First-principles data

When tetragonal barium yttrium tantalate in P4/mmm (+2% uniaxial strain along [110]) is calculated with CHGNet 0.3.0 (machine-learned potential), the energy relative to the unstrained cell is 3.642 meV/atom and the uniaxial stress, positive in tension is 3.527 GPa.
We ran rigid-ion Morse (force field) on tetragonal nickel(II) oxide in P42/mmc (+1% uniaxial strain along [100]) and found that its volume is 12 Å³ per atom. Experimentally, unstrained NiO (Fm-3m) has a volume of 9.12 Å³/atom (diffraction).
When trigonal calcium magnesium arsenide (CaMg2As2) in P-3m1 is calculated with WC, the calculated smallest direct gap is 1.572 eV.
When BiSbTe3 in Cm is calculated with r²SCAN (remark: doubtful: it includes the strain energy of another functional's geometry), the formation energy is -0.1 eV per atom.
When VCr2O6 in Cmmm is calculated with GGA-PBEsol, the formation energy is -2.2 eV per atom.
We ran GGA-PBEsol on trigonal cadmium sulphide in P3m1 and found that its volume is 24 Å³ per atom. When CdS (F-43m) is measured, the volume is 24.81 Å³/atom (diffraction).
We ran r²SCAN on hexagonal ordered Ta0.5Nb0.5N in P-6m2 (-3.6% biaxial strain in the (0001) plane, other dimensions held) and found that its density of states within about 0.2 eV of the Fermi level is 0.048 states/eV per atom.
When trigonal Cd4SSe2Te in P3m1 (-1.5% biaxial strain in the (0001) plane) is calculated with GGA-PBE, the volume is 30 Å³ per atom.
We ran HSE06@PBE on a 2D sheet of germanium monoselenide (+0.8% biaxial strain in its plane) and found that its calculated band gap is 1.3 eV.
We ran r²SCAN on rhombohedral lead tin titanium oxide (Pb2SnTiO6) in R3m and found that its calculated band gap is 2.9 eV.
When orthorhombic Sr-La compound SrLa in Cmmm (on the lattice of SrEu) is calculated with GGA-PBEsol, the highest zone-centre vibration of the computed cell is 94.75 cm⁻¹.
When monoclinic vanadium niobium oxide (VNbO4) in P21 is calculated with GGA-PBEsol, the net magnetic moment is 0.3 μB per atom.